tetragonal Ba2CuAu3Bi4 (P-4m2, tetragonal) was studied in r2SCAN+rVV10, where its mean atomic volume equals 28 Å³/atom.

monoclinic Ba2SbBr (C2/c, monoclinic) was studied in r2SCAN+rVV10, where its mean atomic volume equals 42 Å³/atom.

Within r2SCAN, YNiRhGe2 (P4/nmm) is found to have a mean atomic volume of 16 Å³/atom.

Within r2SCAN, monoclinic CmMo2O7F (P2/c, monoclinic) is found to have a mean atomic volume of 16 Å³/atom.

orthorhombic LaW2B6 (Immm, orthorhombic) was studied in r2SCAN, where its mean atomic volume equals 11 Å³/atom.

Within r2SCAN, rhombohedral Hf2CTe (R3m, rhombohedral) is found to have a mean atomic volume of 18 Å³/atom.

tetragonal Sr2Pd3AuGe4 (P-4m2, tetragonal) was studied in r2SCAN, where its mean atomic volume equals 20 Å³/atom.

tetragonal Pt2CoGa (P4/mmm, tetragonal) was studied in r2SCAN, where its mean atomic volume equals 14 Å³/atom.

Y2AuAl2 (C2/m) was studied in r2SCAN, where its mean atomic volume equals 23 Å³/atom.

RbTlPuCl6 (Cc) was studied in r2SCAN+U, where its mean atomic volume equals 31 Å³/atom.

Within r2SCAN+U+rVV10, Rb2GaTiBr6 (P21/c) is found to have a mean atomic volume of 32 Å³/atom.

CsTl4Cl5 (Immm) was studied in r2SCAN+rVV10, where its mean atomic volume equals 34 Å³/atom.

Within r2SCAN, orthorhombic Ni2Al2Si (Pmmn, orthorhombic) is found to have a mean atomic volume of 13 Å³/atom.

Within r2SCAN+rVV10, tetragonal FrNaCdS2 (I-4m2, tetragonal) is found to have a mean atomic volume of 28 Å³/atom.

Within r2SCAN+rVV10, C6H9N15O4 (P-1) is found to have a mean atomic volume of 9 Å³/atom. Measurements on C6H9N15O4 (P-1) find a volume of 9.53 Å³/atom (102 K, diffraction).

Within r2SCAN+rVV10, rhombohedral GaSn2Bi (R3m, rhombohedral) is found to have a mean atomic volume of 27 Å³/atom.

Within r2SCAN+rVV10, trigonal Sr2Ag2BiP (P3m1, trigonal) is found to have a mean atomic volume of 26 Å³/atom.

La2AuAl6Si4 (R-3m) was studied in r2SCAN, where its mean atomic volume equals 21 Å³/atom.

Pd2Ag5Au4 (P2/m) was studied in r2SCAN, where its mean atomic volume equals 17 Å³/atom.

Within r2SCAN, Y2Pd5Au (I4/mmm) is found to have a mean atomic volume of 17 Å³/atom.

trigonal CsCuMn2Cl8 (P-3, trigonal) was studied in r2SCAN+U+rVV10, where its mean atomic volume equals 25 Å³/atom.

rhombohedral Fr3Rb2AuSb2 (R-3m, rhombohedral) was studied in r2SCAN+rVV10, where its mean atomic volume equals 43 Å³/atom.

trigonal CsRb2Bi2Br9 (P-3m1, trigonal) was studied in r2SCAN+rVV10, where its mean atomic volume equals 37 Å³/atom.

tetragonal Pu2TcIn (P4/mmm, tetragonal) was studied in r2SCAN, where its mean atomic volume equals 23 Å³/atom.

Within r2SCAN+rVV10, rhombohedral Cs8H3Br4Cl (R-3m, rhombohedral) is found to have a mean atomic volume of 41 Å³/atom.

Within r2SCAN+U, monoclinic TlCo3O6 (C2/m, monoclinic) is found to have a mean atomic volume of 11 Å³/atom.

Within r2SCAN, monoclinic Ti8NiSn2 (Cm, monoclinic) is found to have a mean atomic volume of 17 Å³/atom.

Within r2SCAN, NiIr3 (C2/m) is found to have a mean atomic volume of 13 Å³/atom.

Within r2SCAN, cubic Rh2CuGe (Fm-3m, cubic) is found to have a mean atomic volume of 13 Å³/atom.

Within r2SCAN, orthorhombic NaH2AsO4·H2O (P212121, orthorhombic) is found to have a mean atomic volume of 10 Å³/atom. As measured, NaAsH4O5 (P21/m) has a volume of 10.66 Å³/atom (diffraction).

cubic PrPt2 (Fd-3m, cubic) was studied in r2SCAN, where its mean atomic volume equals 20 Å³/atom. In experiments on PrPt2 (Fd-3m), the volume is 19.09 Å³/atom (diffraction).

rhombohedral Na2Mn2Cl3F3 (R32, rhombohedral) was studied in r2SCAN+U, where its mean atomic volume equals 18 Å³/atom.